r2SCAN run on Au3CuSb4 in P2/m, monoclinic finished: calculated density = 10.47 g/cm^3, mean NN distance = 2.755 Å, lattice parameter a = 5.479 Å, b = 4.351 Å, lattice parameter c = 7.594 Å, β (conventional cell) = 91.44 degrees
PBE run on MoN2Zr in P-6m2, hexagonal finished: calculated density = 7.958 g/cm^3, mean NN distance = 2.213 Å, lattice parameter a = 2.969 Å, lattice parameter c = 5.880 Å, average nearest-neighbor distance around Zr (CN = 6) = 2.357 Å
PBEsol run on GaSbAl2N2As2 in P3m1, 2 + 2 superlattice finished: calculated density = 4.731 g/cm^3, mean NN distance = 2.111 Å, lattice parameter a = 3.818 Å, lattice parameter c = 23.54 Å, average nearest-neighbor distance around Ga (CN = 3) = 2.254 Å, average nearest-neighbor distance around Sb (CN = 3) = 2.245 Å
PBE run on Mn2Cd2AsPI2 in P3m1, 1 + 1 superlattice finished: calculated density = 5.847 g/cm^3, mean NN distance = 2.722 Å, lattice parameter a = 3.967 Å, lattice parameter c = 14.47 Å, average nearest-neighbor distance around P (CN = 3) = 2.430 Å, average nearest-neighbor distance around As (CN = 3) = 2.585 Å
r2SCAN run on ThGeTe in I4/mmm finished: calculated density = 8.715 g/cm^3, mean NN distance = 3.104 Å, lattice parameter a = 4.231 Å, lattice parameter c = 18.41 Å, average nearest-neighbor distance around Ge (CN = 8) = 3.041 Å [experiment: ThGeTe (tetragonal): density = 8.97 g/cm³ (powder, X-ray density)]
r2SCAN run on Cs2V2I3Br3 in P-6m2, 1 + 1 superlattice finished: calculated density = 4.390 g/cm^3, mean NN distance = 2.987 Å, lattice parameter a = 8.011 Å, lattice parameter c = 6.726 Å, average nearest-neighbor distance around Br (CN = 2) = 2.659 Å, average nearest-neighbor distance around I (CN = 2) = 2.854 Å
PBE run on Co6MoW in P-6m2, hexagonal finished: calculated density = 11.41 g/cm^3, mean NN distance = 2.496 Å, lattice parameter a = 5.103 Å, lattice parameter c = 4.087 Å, average nearest-neighbor distance around Co (CN = 12) = 2.531 Å
PBE run on rhombohedral perovskite AlBiO3 finished: calculated density = 8.255 g/cm^3, mean NN distance = 1.985 Å, lattice parameter a = 5.421 Å, lattice parameter c = 13.46 Å, average nearest-neighbor distance around Al (CN = 6) = 1.947 Å [experiment: density = 8.201 g/cm³ (perovskite, from unit-cell volume), a = 5.375, c = 13.391 Å (powder)]